| Formula | Space group | System | experiment | Functional | Remark | Result |
|---|---|---|---|---|---|---|
| spinel CdCr2O4 | Fd-3m | - | - | AM05 | - | computed energy gap 1.16 eV |
| CoPS3 | C2/m | - | - | revTPSS | it relaxed far from the starting structure | atomic volume 22.5 A^3/atom |
| Ca₂N | R-3m, #166 | - | bulk modulus = 48.9 GPa (powder, synchrotron XRD in a diamond anvil cell without pressure medium) | revPBE, Reuss's bound, as under hydrostatic pressure | - | B_0 30 GPa |
| MgNi3C | Pm-3m | - | - | BLYP | - | net magnetic moment μ 0.00 μB per atom |
| cubic RbBH₄ | F-43m, #216 | - | RbBH4 (Fm-3m): formation enthalpy = -246 kJ/mol (298 K) | revPBE | - | formation energy per atom -0.36 eV per atom |
| NaYTe₄O₁₀ | P4₂/nbc, #133 | - | volume = 16.82 Å³/atom (298 K, diffraction) | vdW-DF-cx | - | atomic volume 16.7 A^3/atom |
| Zn₂P₂S₆ | C2/m, #12 | - | - | DFT-r2SCAN | - | atomic volume 20.8 A^3/atom |
| orthorhombic perovskite NdScO₃ | - | - | - | revPBE | - | c33 263 GPa; c44 79.5 GPa; c66 94.4 GPa |
| NaInTe₂ | I4/mcm, #140 | - | a = 8.33, c = 7.27 Å (diffraction) | BEEF-vdW | - | a 8.460 Å; cell parameter along the c axis 7.331 Å |
| Na₃Sn₂ClF₆ | R-3c, #167 | with r2SCAN cell and atomic positions | optical gap = 3.88 eV (UV-vis-NIR diffuse reflectance edge) | G0W0 and the Bethe-Salpeter equation, for the lowest exciton, which may be dark or indirect | estimated for the indirect exciton, with the direct one at 4.89 eV | computed optical (excitonic) gap 4.69 eV |
| bismuthinite (Bi₂S₃) | Pnma, #62 | - | bulk modulus = 36.6 GPa | rVV10, under hydrostatic pressure | - | B_0 36 GPa |
| monoclinic CrS | - | - | - | PBE0 | - | computed energy gap 2.73 eV |
| FeAl | Pm-3m, #221 | - | volume = 12.32 Å³/atom (diffraction) | DFT (LDA) | - | atomic volume 11.2 A^3/atom |
| CeB₆ | Pm-3m, #221 | - | bulk modulus = 166 GPa (simple cubic hexaboride, 300 K, x-ray diffraction under pressure) | rev-vdW-DF2 | - | B_0 175 GPa |
| Ca2Fe2O5 | Pnma | - | - | optB86b-vdW | in its own antiferromagnetic order | net magnetic moment μ 0.00 μB per atom |
| NdB6 | Pm-3m | - | C44 = 59 GPa (single crystal, 200 K, ultrasonic) | B3LYP | - | c33 465 GPa; c44 66.4 GPa; c66 66.4 GPa |
| TlAgSe₂ | P-31m, #162 | - | TlAgSe2 (phase not stated): band gap = 0.72 eV | r2SCAN-L | - | computed energy gap 0.00 eV |
| KCu₄AsS₄ | P2₁, #4 | - | - | r2SCANh | - | computed energy gap 2.17 eV |
| orthorhombic LaInO3 | Pnma | - | a = 5.938, b = 8.214, c = 5.723 Å (295 K, X-ray diffraction, on the paper's own axes) | BEEF-vdW | - | a 6.027 Å; lattice parameter b 8.365 Å; cell parameter along the c axis 5.798 Å |
| Ba2GdNbO6 | I4/m | - | - | r2SCAN+D3 | - | computed E_g^dir 3.45 eV |
| KTaO3 | Pm-3m | - | highest zone-centre phonon = 546 cm⁻¹ (single crystal, 300 K, hyper-Raman scattering) | SCAN | without LO-TO splitting | top zone-centre optical mode 516 cm-1 |
| CuP₂ | P2₁/c, #14 | - | formation enthalpy = -121 kJ/mol, or -0.418 eV/atom (298.15 K) | DFT-r2SCAN | - | formation energy per atom -0.17 eV per atom |
| wurtz-stannite Cu₂MgSiS₄ | - | - | volume = 18.83 Å³/atom (293 K, diffraction) | DFT-r2SCAN | - | atomic volume 18.6 A^3/atom |
| HoPt2 | Fd-3m | - | a = 7.591 Å (diffraction) | HSE06+D3 | - | a 7.495 Å |
| Cs₂Ba₃(P₂O₇)₂ | P2₁2₁2₁, #19 | - | a = 9.017, b = 9.606, c = 18.689 Å (296 K, diffraction, on the paper's own axes) | revPBE | - | a 9.149 Å; lattice parameter b 10.109 Å; cell parameter along the c axis 19.240 Å |
| rocksalt NaCl | - | - | C44 = 12.8 GPa (halite, single crystal, 298 K), C66 = 12.8 GPa (single crystal) | vdW-DF-cx | - | c33 54.7 GPa; c44 12.0 GPa; c66 12.0 GPa |
| zero-dimensional perovskite Cs₄PbBr₆ | R-3c, #167 | structure relaxed with r2SCAN+rVV10 | optical gap = 3.6 eV (powder, 295 K, diffuse reflectance) | G₀W₀@PBE | - | computed energy gap 5.96 eV |
| rocksalt BaTe | - | structure relaxed with r2SCAN+rVV10 | - | DD-RSH-CAM with spin-orbit coupling | - | computed E_g^dir 2.88 eV |
| 3C-SiC | F-43m | - | static permittivity = 10 (3C) | HSE06+D3 | - | ε(0) 9.5 |
| Ba₂TbNbO₆ | I4/m, #87 | - | a = 5.984, c = 8.482 Å (diffraction) | r2SCANh | - | a 5.963 Å; cell parameter along the c axis 8.499 Å |
| ErPt₂ Laves phase | - | - | volume = 18.11 Å³/atom (diffraction) | revPBE | - | atomic volume 19.0 A^3/atom |
| SrGa₂O₄ | P2₁/c, #14 | - | - | PBE+D3 | - | formation energy per atom -2.28 eV per atom |